Simulation summary

With MACE-MPA-0+D3(BJ) (machine-learned potential), we obtain for Sc₃TaO₇ in C222₁, #20 (remark: without LO-TO splitting) a highest phonon wavenumber at q = 0 (without LO–TO splitting) of 935 cm^-1. With PBEsol, we obtain for Sc₂AlN₃ in P3̄m1, #164 (+2% uniaxial strain along [11-20]) an average lateral strain of -0.400 %. With WC, we obtain for Sr₂SnZrO₆ in Fm3̄m, #225 an atomic volume of 13.9 Å³/atom. With PBEsol, we obtain for PbSb in Fm3̄m, #225 (remark: doubtful: the k-mesh, or the interpolation on it, may be too coarse) an average DOS within approximately ±0.2 eV of the Fermi level of 0.734 states/eV per atom and an average Fermi velocity of 11.38 10⁵ m/s. With EAM (force field), we obtain for Mg7Ta in Fm-3m an atomic volume of 21.9 Å³/atom. Calculations on ordered Cs₀.₅K₀.₅ in Pm3̄m, #221 (-3% biaxial strain in the (001) plane) with WC yield an average DOS within approximately ±0.2 eV of the Fermi level of 0.974 states/eV per atom, an average Fermi velocity of 4.415 10⁵ m/s, a total energy per atom referenced to zero strain of -0.514 meV per atom and an average in-plane normal stress (+ tensile, − compressive) of 0.002 GPa. Calculations on rutile germanium oxide (-0.75% uniaxial strain along [110]) with PBE yield a cell parameter a of 4.466 Å, a c lattice constant of 2.916 Å, a ρ_calc of 5.974 g/cm3, an avg. NN distance rNN of 1.902 Å, a smallest first-neighbour distance of germanium of 1.899 Å and a maximum distance from Ge to its first-shell neighbors of 1.943 Å. In experiments on unstrained GeO2 (P42/mnm), a = 4.396 Å (298 K, X-ray powder diffraction). In experiments on unstrained GeO2 (tetragonal, P42/mnm), the density is 6.239 g/cm³ (298 K). With rev-vdW-DF2, we obtain for W₂MoTiSi₅ in Cm, #8 (remark: doubtful: it includes the strain energy of another functional's geometry) a formation energy from the elements of -0.27 eV per atom. With Stillinger-Weber (force field), we obtain for ordered Zn₀.₇₅Hg₀.₂₅Se in Pm, #6 (-1.5% biaxial strain in the (010) plane, other dimensions held) a total energy per atom referenced to zero strain of 5.031 meV per atom and an average in-plane normal stress (+ tensile, − compressive) of -2.308 GPa. Calculations on Na₄SrTe₂F₂ in P4/mmm, #123 with PBE+D3(BJ) (remark: without LO-TO splitting) yield a highest phonon wavenumber at q = 0 (without LO–TO splitting) of 249 cm^-1. Calculations on ordered WS₀.₅Se₀.₅Te in P3m1, #156 (at 2 GPa) with GLLB-SC yield a directionally averaged hole effective mass (harmonic mean) of 0.907 m_0. Calculations on MnCoPd₃Ni₃ in Pmm2, #25 with PBE yield an average DOS within approximately ±0.2 eV of the Fermi level of 1.102 states/eV per atom, a spin polarization P close to the Fermi level of -70.34 % and a maximum atom-resolved spin moment of 3.721 μB.